According to PET-OMat-S+D3(BJ) (machine-learned potential), orthorhombic RuAsP in Pmn21, No. 31 (remark: without LO-TO splitting) has a highest Γ-point phonon frequency of 463 cm⁻¹.

At the SOGGA11 level, monoclinic Nb2O5 in C2/m, No. 12 (uniaxial strain ε = +1.6% along [100]) (remark: doubtful: it relaxed to a cell whose proportions differ from the given one's by over 8%; without LO-TO splitting) shows a highest Γ-point phonon frequency of 941 cm⁻¹. In the lab, unstrained Nb2O5 (N, C2/m) shows a highest zone-centre phonon of 995 cm⁻¹ (298 K).

According to r2SCAN, cubic Ti2MoAl in Fm-3m, No. 225 (remark: without LO-TO splitting) has a highest Γ-point phonon frequency of 342 cm⁻¹.

At the PBEsol level, Sc3GaO in Pm-3m (on the lattice of Sc3AlO) (remark: without LO-TO splitting) shows a highest Γ-point phonon frequency of 509 cm⁻¹.

At the GAM level, rhombohedral NaGeCl3 in R3c, No. 161 ((0001) plane strained biaxially by +2.25%, remaining dimensions unchanged) (remark: without LO-TO splitting) shows a highest Γ-point phonon frequency of 282 cm⁻¹.

At the HSE06 level, hexagonal Hf4GaPC2 in P-6m2, No. 187 (remark: without LO-TO splitting) shows a highest Γ-point phonon frequency of 560 cm⁻¹.

At the PBEsol level, trigonal Hg3SSe2 in P3m1, No. 156 (uniaxial ε_[11-20] = -2.4%, ε⊥ = 0) (remark: without LO-TO splitting) shows a highest Γ-point phonon frequency of 275 cm⁻¹.

At the SG4 level, tetragonal MgZr2Si in P4/mmm, No. 123 (remark: without LO-TO splitting) shows a highest Γ-point phonon frequency of 333 cm⁻¹.

At the PET-OMAD-S (machine-learned potential) level, rhombohedral Ba2RhPd in R3m, No. 160 (uniaxial strain ε = +0.75% along [1-100]) (remark: without LO-TO splitting) shows a highest Γ-point phonon frequency of 184 cm⁻¹.

According to PBEsol, tetragonal HfIr2Ga in I4/mmm, No. 139 (remark: without LO-TO splitting) has a highest Γ-point phonon frequency of 199 cm⁻¹.

At the PET-OMat-S (machine-learned potential) level, trigonal Sc3AsS2 in P-3m1, No. 164 (remark: without LO-TO splitting) shows a highest Γ-point phonon frequency of 296 cm⁻¹.

According to PET-OMat-S (machine-learned potential), orthorhombic Zn2Cd3SSe4 in Imm2, No. 44 (remark: without LO-TO splitting) has a highest Γ-point phonon frequency of 268 cm⁻¹.

According to r2SCAN, trigonal RbCdYF6 in P312, No. 149 (remark: without LO-TO splitting) has a highest Γ-point phonon frequency of 449 cm⁻¹.

At the r2SCAN level, tetragonal Mn2CuGe in P4/mmm, No. 123 (remark: without LO-TO splitting) shows a highest Γ-point phonon frequency of 288 cm⁻¹.

According to PET-OMat-S (machine-learned potential), Sc3Rh2 in P-3m1 (remark: without LO-TO splitting) has a highest Γ-point phonon frequency of 224 cm⁻¹.

At the r2SCAN level, MoP in P-6m2 (+1.2% shear strain between [11-20] and [0001]) (remark: without LO-TO splitting) shows a highest Γ-point phonon frequency of 416 cm⁻¹. In experiments on unstrained MoP (P-6m2), the highest zone-centre phonon is 409 cm⁻¹ (single crystal, Raman at room temperature).